First-principles data

formula  symmetry  system  method  result  observed
C6H18Cl4P2Si  P21/c  at 1 GPa  HSE06+D3  calculated minimum direct band gap 5.655 eV  -
LiAlSiS4  #82  -  DD-RSH-CAM  calculated minimum direct band gap 5.447 eV  -
CdZrN2  I41/amd  +1% uniaxial strain along [001]  DFT-r2SCAN  calculated minimum direct band gap 1.919 eV  -
Zn2Si2P3Sb  #5  -  HSEsol  calculated minimum direct band gap 1.457 eV; directional harmonic mean hole mass ⟨1/m_h*⟩⁻¹ 0.241 m_e  -
YBiO4  #141  -0.8% biaxial strain in the (001) plane  DFT-HSE06  calculated minimum direct band gap 2.476 eV  -
Ba3Mg2Cu2Bi4  #164  -  DFT-HSE06  calculated minimum direct band gap 0.535 eV  -
GeBr4  I-42m  at 3 GPa  rVV10  calculated minimum direct band gap 1.959 eV  -
Ba3SrGe2O6  #164  -  B1WC  calculated minimum direct band gap 3.286 eV  -
WO3  #221  at 20 GPa  MN12-SX  calculated minimum direct band gap 3.342 eV  WO3 (P21/c) at ambient pressure: smallest direct gap 3.5 eV (direct optical gap, photoelectrochemical)
CdSbSe2I  #12  -  MGGAC  calculated minimum direct band gap 1.923 eV  -
PbBiSbTe4  #11  -  r²SCAN+rVV10  calculated minimum direct band gap 0.645 eV  -
Ba4GeBr10  #87  -  PBE0  calculated minimum direct band gap 4.750 eV  -
Ge2H6O2S  #63  -  LAK  calculated minimum direct band gap 3.565 eV  -
RaCaScPO6  F-43m  on the lattice of RaCaScSbO6  RS-DDH  calculated minimum direct band gap 4.840 eV  -
A-type La2O3  -  -2% biaxial strain in the (11-20) plane  PBE0@PBE  calculated minimum direct band gap 6.525 eV  La2O3 (C-form, Ia-3): optical gap 5.6 eV (film, onset of strong absorption, UV absorption edge)
C20H14S2  #14  -  DD-RSH-CAM  calculated minimum direct band gap 2.776 eV  -
CdIn2O4  #111  -  DFT-HSE06  calculated minimum direct band gap 2.167 eV; arithmetic mean of the Voigt and Reuss shear moduli 23.20 GPa; VRH Young's modulus 63.18 GPa; second-order elastic constant C11 92.25 GPa; second-order elastic constant C12 79.14 GPa; second-order elastic constant C13 63.19 GPa  -
Li2HPS4  P1  -3% uniaxial strain along [100], other dimensions held  DFT-HSE06  calculated minimum direct band gap 3.798 eV; strain energy per atom 2.429 meV per atom; uniaxial tensile stress (negative in compression) -1.229 GPa  -
ordered Zr0.5Ti0.5Se2  #5  -  HSE12s+SOC  calculated minimum direct band gap 0.417 eV  -
Ba2AlNbO6  #225  -  DFT-HSE06  calculated minimum direct band gap 4.560 eV  -
Ba3SrMg2Si4O14  #8  +3% uniaxial strain along [010]  B1WC  calculated minimum direct band gap 6.051 eV  -
C26H26Cl2N2S3  #2  -  DSH  calculated minimum direct band gap 2.086 eV  -
γ-glycine (C2H5NO2)  -  at 1 GPa  HSE06+D3  calculated minimum direct band gap 6.967 eV  C2H5NO2 (P31) at ambient pressure: optical gap 4.86 eV (UV-vis transmission)
Ge7Se6Te  #12  -  r²SCANh  calculated minimum direct band gap 0.351 eV  -
K2TeBrCl5  #107  -1.2% uniaxial strain along [100]  DFT-PBEsol  calculated minimum direct band gap 2.515 eV  -
Al7N2P2As3  #8  on the lattice of Ga7N2P2As3  DFT-PBEsol  calculated minimum direct band gap 0.853 eV  -
C18H10Cl2O2S2  #2  at 2 GPa  DD-RSH-CAM  calculated minimum direct band gap 2.800 eV  C18H10Cl2O2S2 (P-1) at ambient pressure: optical gap 2.08 eV (295 K, optical spectroscopy)
CsH5P2O8  #2  +3% biaxial strain in the (100) plane, other dimensions held  DFT-r2SCAN  calculated minimum direct band gap 6.314 eV  -
Mg2HgZnS4  #8  +3% biaxial strain in the (010) plane, other dimensions held  DFT-PBEsol  calculated minimum direct band gap 1.095 eV  -
Na5H4F  #166  +0.5% biaxial strain in the (0001) plane  mBJ  calculated minimum direct band gap 7.598 eV  -
W4Se5Te3  P3m1  -  DFT-HSE06  calculated minimum direct band gap 0.705 eV  -
Pb2SnTiO6  #225  +2.25% biaxial strain in the (001) plane  DFT-HSE06  calculated minimum direct band gap 3.372 eV  -